MoW₂NbSe₈ (P3m1, trigonal) (-1.2% isotropic strain within the (0001) plane) was studied in PBE+D3(BJ), where its strain along the (0001) plane normal equals 0.460 %.

Within GFN1-xTB (tight binding), TiO2-II (Pbcn) (+1% biaxial strain in the (010) plane) is found to have a theoretical min. direct gap of 2.005 eV. When unstrained TiO2 (anatase, I41/amd) is measured, the smallest direct gap is 3.5 eV.

GaInP₂ (P3m1, trigonal) (+1.5% isotropic strain within the (0001) plane) was studied in DFT-PBE, where its electron band mass equals 0.17 m0. In experiments on GaInP2 (alloy, F-43m), the electron mass is 0.092 m_e (film, optically detected cyclotron resonance).

AgMo (R3̄m, rhombohedral) was studied in EAM (force field), where its atomic volume equals 17.4 Å^3/atom.

ScCl (R3̄m, rhombohedral) was studied in rev-vdW-DF2, where its atomic volume equals 22.9 Å^3/atom.

Ag₂La (P6/mmm, hexagonal) was studied in DFT-PBEsol, where its theoretical band gap equals 0.00 eV.

Within HSE06@PBE, K₂S₃ (Cmc2₁, orthorhombic) (+3% (001) biaxial strain, out-of-plane dimension fixed) is found to have a theoretical min. direct gap of 2.399 eV.

Sr2CoVO6 (Cm) was studied in DFT-r2SCAN, where its magnetic moment equals 0.40 μB per atom.

NiCuAl2 (P4/mmm) was studied in DFT-r2SCAN (remark: without LO-TO splitting), where its highest phonon wavenumber at q = 0 (without LO–TO splitting) equals 361 cm⁻¹.

AlInN₂ (Cm, monoclinic) (-1.2% isotropic strain within the (100) plane) was studied in HSE06@PBE, where its theoretical band gap equals 2.38 eV. Experimentally, Al0.5In0.5N (alloy, wurtzite, P63mc) has an optical gap of 2.56 eV (film, sputtered on sapphire, degenerate n-type 10^20-10^21 cm-3, Burstein-Moss shifted).

Ge₂SSe (Pmc2₁, orthorhombic) was studied in rev-vdW-DF2, where its density equals 4.785 g/cc and its average distance from each atom to its closest neighbor equals 2.486 angstrom.

zinc-blende GaAs (F4̄3m, cubic) ([110], [001] shear strain component = +6.75%) was studied in DFT-PBEsol, where its energy difference ΔE with respect to the unstrained lattice equals 17.33 meV/atom and its τ equals 3.560 GPa.

In₃Mg (I4/mmm, tetragonal) was studied in DFT (LDA), where its formation energy per atom equals -0.05 eV atom⁻¹.

Within PBE+D3(BJ), GaInSbAs (R3m, rhombohedral) is found to have a formation energy per atom of -0.06 eV atom⁻¹.

Within DFT-PBE, AuSrAs (P6₃/mmc, hexagonal) (+3% (101̄0) biaxial strain, out-of-plane dimension fixed) (remark: without LO-TO splitting) is found to have a highest phonon wavenumber at q = 0 (without LO–TO splitting) of 132 cm⁻¹.

A 2D slab of GaNaSe₂ (using the InGaSe₂ cell parameters) was studied in DFT (LDA) (remark: doubtful), where its work function Φ equals 5.09 eV.

Within DFT-r2SCAN, C54-TiSi₂ (+2% (001) biaxial strain, out-of-plane dimension fixed) is found to have a theoretical band gap of 0.00 eV. Experimentally, unstrained TiSi2 (face-centred orthorhombic, Fddd) has a band gap of 0 eV (a metal, no gap).

MoTiS₄ (P6̄m2, hexagonal) was studied in rev-vdW-DF2 (remark: doubtful), where its N(E) within ~0.2 eV of E_F equals 0.193 states/eV per atom.

Within DFT-PBE, Fe2OF3 (Amm2) (remark: doubtful) is found to have a lattice constant a of 12.44 angstrom, a unit-cell parameter b of 7.015 angstrom, a c lattice constant of 6.600 angstrom, a density of 4.261 g/cc, an average distance from each atom to its closest neighbor of 1.987 angstrom and a shortest Fe–X distance (X any atom) of 1.837 angstrom.

Hg₃SSeTe (Imm2, orthorhombic) was studied in DFT-PBE, where its formation energy per atom equals -0.14 eV atom⁻¹.

Within DFT-PBE, Nb₂PbO₆ (R3, rhombohedral) (+0.5% isotropic strain within the (0001) plane) is found to have a strain along the (0001) plane normal of -0.045 %.

Within DFT-PBE, PtTi₃Si₄ (P2₁/m, monoclinic) (+2.4% uniaxial strain parallel to [100]) is found to have an atomic volume of 15.1 Å^3/atom.

Within LAK, Mn₂SeTe (R3m, rhombohedral) (spin-restricted) (remark: doubtful: it includes the strain energy of another functional's geometry) is found to have an energy referenced to the solution from a ferromagnetic initial guess of 3146 meV per Mn atom.

Within rVV10, PtPdSe₄O₁₀ (P1̄, triclinic) (+1.6% uniaxial strain parallel to [001]) is found to have an atomic volume of 14.9 Å^3/atom.

NbCu₃Se₂S₂ (Cmm2, orthorhombic) was studied in DFT-PBEsol, where its theoretical min. direct gap equals 1.887 eV.

Within PBE+D3(BJ), WMoSSe3 (P3m1) is found to have a m_h* (harmonic average over directions) of 0.880 m0.

Co₆NbTa (P4/mmm, tetragonal) ([110], [001] shear strain component = +1.8%) was studied in SevenNet-0 (machine-learned potential), where its energy difference ΔE with respect to the unstrained lattice equals 0.998 meV/atom and its τ equals 1.464 GPa.

NaMoCs₂F₆ (Fm3̄m, cubic) (-2.4% isotropic strain within the (111) plane) was studied in HSE06@PBE, where its highest spin magnetic moment among all atomic sites equals 2.456 μ_B.

Within vdW-DF-C09, FeMnMo₂ (P4/mmm, tetragonal) is found to have a N(E) within ~0.2 eV of E_F of 1.177 states/eV per atom, an avg. Fermi velocity v_F of 2.534 10⁵ m/s, a spin polarization P close to the Fermi level of 18.76 % and a highest spin magnetic moment among all atomic sites of 1.862 μ_B.

1T-PtSe₂ was studied in rev-vdW-DF2, where its N(E) within ~0.2 eV of E_F equals 0.244 states/eV per atom.

Fe₆LuGe₃Si₃ (P6̄m2, hexagonal) (+1.6% uniaxial strain parallel to [0001]) was studied in DFT-PBEsol, where its atomic volume equals 12.8 Å^3/atom.

Pb₂ScSbO₆ (P4/mmm, tetragonal) (at 4 gigapascals) was studied in DFT-PBE, where its atomic volume equals 13.4 Å^3/atom.